According to Tersoff (force field), hexagonal-diamond germanium (P6_3/mmc, hexagonal) has a volume of 22.6 Å³ per atom. As measured, Ge (Fd-3m) has a volume of 22.63 Å³/atom (298 K, diffraction).
According to DFT-LDA, KIn2CP (P4mm, tetragonal) (remark: doubtful: it relaxed to a cell whose proportions differ from the given one's by over 8%; without LO-TO splitting) has a highest zone-center phonon frequency of 461 cm⁻¹.
According to PET-OMat-S (machine-learned potential), Mo2Ga3 (P4/m) has an elastic constant C44 of 75.84 GPa.
According to revPBE, tetragonal hafnium(IV) oxide ((110)-plane biaxial strain: -3%) has a computed band gap of 4.61 eV. In experiments on unstrained HfO2 (phase not stated), the band gap is 5.65 eV (indirect).
According to GGA-PBE, a 2D slab of molybdenum(IV) oxide (MoO2) has a computed band gap of 1.00 eV.
According to AM05, PtPdSi2 (platinum palladium silicide) (Pmc2_1, orthorhombic) (biaxially strained by +3% in the (001) plane, cell otherwise fixed) has a density of states within about 0.2 eV of the Fermi level of 0.269 states/eV per atom.
According to PET-MAD-S 1.6 (machine-learned potential), CuPt-ordered GaP0.5As0.5 has an energy relative to the P3m1 order with 33% unlike pairs of 0.854 meV/atom.
At the r2SCAN+rVV10 level, Al6Te2Se3S (Cm, monoclinic) (remark: doubtful: it includes the strain energy of another functional's geometry) shows a formation energy of -0.71 eV per atom.
According to GGA-PBE, Li2HgGeO4 (C222_1, orthorhombic) (+1.5% uniaxial strain parallel to [010]) has a volume of 13.3 Å³ per atom.
At the DFT-LDA level, Ga2Al4As3Sb3 (Cm) (+6.75% shear strain between [100] and [010]) shows an energy relative to the unstrained cell of 16.52 meV/atom and a shear stress of 3.116 GPa.
At the PBE+D3(BJ) level, ZrSSe (C2/m, monoclinic) (in the SnSSe lattice) (remark: doubtful) shows a mean electronic relative permittivity of 11.38 and a long-wavelength refractive index (mean over directions) of 3.373.
At the GGA-PBEsol level, a sheet of La2GeBr2 shows an ionization potential of 4.67 eV.
According to GGA-PBE, GaInO3 (gallium indium oxide) (P6_3/mmc, hexagonal) (remark: without LO-TO splitting) has a highest zone-center phonon frequency of 624 cm⁻¹.
At the GGA-PBEsol level, BaCaZrSnO6 (F-43m, cubic) shows a volume of 13.9 Å³ per atom.
At the GGA-PBEsol level, Cr3Fe3Ni2C2 (chromium iron nickel carbide) (P-4m2, tetragonal) (+1.6% uniaxial strain parallel to [110]) (remark: doubtful) shows a density of states within about 0.2 eV of the Fermi level of 1.075 states/eV per atom, a spin polarisation near the Fermi level of -20.75 %, a largest spin moment on one atom of 1.691 μB, an energy relative to the unstrained cell of 2.050 meV/atom and a uniaxial stress, positive in tension of 4.122 GPa.
At the PET-MAD-S 1.6 (machine-learned potential) level, Ba2MgCl4I2 (I4/mmm, tetragonal) (external pressure of 2 GPa) shows a volume of 34.5 Å³ per atom.
At the SevenNet-0 (machine-learned potential) level, VRu2NiSi2 (vanadium ruthenium nickel silicide) (Pmc2_1, orthorhombic) (remark: without LO-TO splitting) shows a highest zone-center phonon frequency of 348 cm⁻¹.
According to GGA-PBE, HfWTe8 (hafnium tungsten telluride) (P422, tetragonal) has a lattice constant a of 6.606 Å, a lattice constant c of 7.012 Å, a density of 7.506 g/cm³, a mean distance to the nearest neighbour of 2.870 Å, a shortest distance from W to its first shell of neighbours of 2.860 Å and a longest distance from W to its first shell of neighbours of 2.860 Å.
According to GGA-PBE, Zr9Re4Ni intermetallic (P6_3/mmc, hexagonal) has a largest spin moment on one atom of 0.000 μB.
According to SevenNet-l3i5+D3(BJ) (machine-learned potential), Ga6Al2TeSe7 (P3m1) (-1% biaxial strain in the (10-10) plane) has a volume of 25.0 Å³ per atom.
According to DFT-LDA, Mo3ReS4Se4 (Pm, monoclinic) ((001)-plane biaxial strain: +1.2%) has a density of states within about 0.4 eV of the Fermi level of 0.269 states/eV per atom.
At the DFT-LDA level, TaMoIrAg intermetallic (Pmm2, orthorhombic) shows a volume of 15.3 Å³ per atom.
According to PBEsol+D3(BJ), rock-salt NaBr (Fm-3m) (+2% uniaxial strain along [001]) has a lowest optical phonon at the zone centre (negative if imaginary) of 133.3 cm⁻¹, a mean electronic relative permittivity of 2.992, a long-wavelength refractive index (mean over directions) of 1.730 and a birefringence (extraordinary less ordinary index) of 0.003. In the lab, unstrained NaBr (Fm-3m) shows an electronic permittivity of 2.62 (square of refractive index, labelled sodium D line) and a refractive index of 1.6412 (at 589.3 nm).
According to GGA-PBEsol, α′-NaV2O5 (external pressure of 12 GPa) has a longest distance from V to its first shell of neighbours of 1.974 Å and a change in volume of -19.49 %.